At the r2SCAN+rVV10 level, PbNa2PoSe4 [Cmmm] shows an energy of formation of -0.70 eV/atom.
At the DFT-HSE06 level, SrAsBr [P21/m] shows a theoretical least direct gap of 0.67 eV.
At the HSE06+D3 level, LaMg2I7 [C2/m] shows a net moment of 0.00 μB/atom.
According to the learned potential PET-MAD, at its own relaxed structure and not DFT's, Ac2Tl [I4/mcm] has a volume in a learned potential, at its own relaxed structure of 40.11 Å³ per atom, a formation energy in a learned potential, at its own relaxed structures of -0.383 eV per atom and an energy above rivals in a learned potential, at its own relaxed structures of 27 meV per atom.
At the optB86b-vdW level, thulium oxyiodide (TmOI) [P4/nmm] shows an energy of formation of -2.88 eV/atom.
At the DFT-r2SCAN level, Pt2BeZn [P4/mmm] shows an energy of formation of -0.71 eV/atom.
At the DFT-r2SCAN level, diiron nitride (Fe2N) [P-3m1] shows a root-mean-square Fermi velocity of 2.19 10⁵ m/s and an excess of the majority spin's squared plasma frequency over the minority's of 0.0 eV².
At the Boltzmann equation in r2SCAN, with Zn's mass set to 9 level, half-Heusler lithium zinc arsenide (temperature: 300, grain: 50, mass of: Zn, mass: 9.0) shows a mean lattice thermal conductivity at 300 K by the Boltzmann equation in r2SCAN, with one element's mass changed of 18.14 W/(m K), a lattice thermal conductivity in its best direction at 300 K by the Boltzmann equation in r2SCAN, with one element's mass changed of 18.14 W/(m K), a lattice thermal conductivity in its worst direction at 300 K by the Boltzmann equation in r2SCAN, with one element's mass changed of 18.14 W/(m K), a ratio of the best direction's lattice thermal conductivity to the worst's at 300 K by the Boltzmann equation in r2SCAN, with one element's mass changed of 1.00, a mean lattice thermal conductivity with one isotope of each element at 300 K by the Boltzmann equation in r2SCAN, with one element's mass changed of 18.50 W/(m K) and a mean width of the phonons, as a share of their frequency, at 300 K by the Boltzmann equation in r2SCAN, with one element's mass changed of 1.1 %.
At the DFT-r2SCAN level, FeNbB [P-62m] shows a largest atomic moment of 1.82 μB, a magnetisation of 0.13 T, a size of the spin polarisation at Fermi level of 28 % and a lead of parallel spins over the best other order of -128 meV per magnetic atom.
At the r2SCAN+rVV10 level, chalcopyrite SnMgP2 shows a net moment of 0.00 μB/atom.
Experimentally, OsP2 (Pnnm) has an optical gap of 1.2 eV (at 300 K, by optical reflectance, on a polycrystal). According to evGW0, marcasite-type osmium diphosphide [Pnnm] has a theoretical band gap of 1.20 eV.
At the r2SCAN+rVV10 level, Nb3Na2RbO9 [Cm] shows an energy of formation of -2.75 eV/atom.
According to r2SCAN+D3, krypton dichloride (KrCl2) [Ibam] has an energy of formation of -0.14 eV/atom.
At the r2SCAN+rVV10 with independent particles and HSE06's gap, at 589 nm level, Li3Au2I5 [C2221] (gap: HSE06, wavelength: 589, thickness: 500) shows a refractive index at 589 nm, if that lies below the direct gap of 2.13 and a birefringence at 589 nm, if that lies below the direct gap of 0.087.
According to r2SCAN+rVV10, Ge2ClF3 [P-3m1] has a net moment of 0.00 μB/atom.
According to DFT-r2SCAN, InCuSr2O3S [P4/nmm] has a volume of 16.2 Å³/atom.